Simulation summary

MgBCH (No. 10)
functional: DFT (r2SCAN)
formation energy: -0.23 eV per atom

Sr2GaO3Cl (No. 129)
functional: DFT (r2SCAN)
formation energy: -2.74 eV per atom

LaTh2 (P4/nmm)
functional: DFT-PBEsol
formation energy: 0.01 eV per atom

PrSbTe (P4/nmm)
functional: r2SCAN+rVV10
formation energy: -1.41 eV per atom

Rb2Sn2O3 (No. 166)
functional: r2SCAN+rVV10
formation energy: -1.62 eV per atom

PbP2O6 (P21/c)
functional: DFT (r2SCAN)
formation energy: -2.19 eV per atom

CsSn2Cl5 (I4/mcm)
functional: r2SCAN+rVV10
formation energy: -1.55 eV per atom

MgSb2O4 (P21/c)
functional: DFT (r2SCAN)
formation energy: -1.80 eV per atom

antimony selenide iodide (SbSeI) (No. 62)
functional: r2SCAN+rVV10
formation energy: -0.37 eV per atom
experiment: formation enthalpy = -22.3 kcal/mol (vapour pressure measurement)

sodium azide (NaN3) (No. 59)
functional: hybrid DFT (HSE06)
formation energy: 0.01 eV per atom
experiment: NaN3 (R-3m): formation enthalpy = 22 kJ/mol (298 K)

RaBa3Nb2O9 (No. 176)
functional: r2SCAN+rVV10
formation energy: -3.18 eV per atom

ScMoC2 (No. 59)
functional: DFT (r2SCAN)
formation energy: -0.48 eV per atom

Rb2Au3GeAs (No. 160)
functional: r2SCAN+rVV10
formation energy: -0.30 eV per atom

Li2NiH2 (I4/mmm)
functional: DFT (r2SCAN)
formation energy: -0.28 eV per atom

L12 NbZn3
functional: DFT (r2SCAN)
formation energy: -0.20 eV per atom

CuAu-type copper indium disulfide
functional: DFT (r2SCAN)
formation energy: -0.64 eV per atom
experiment: CuInS2 (I-42d): formation enthalpy = -221.7 kJ/mol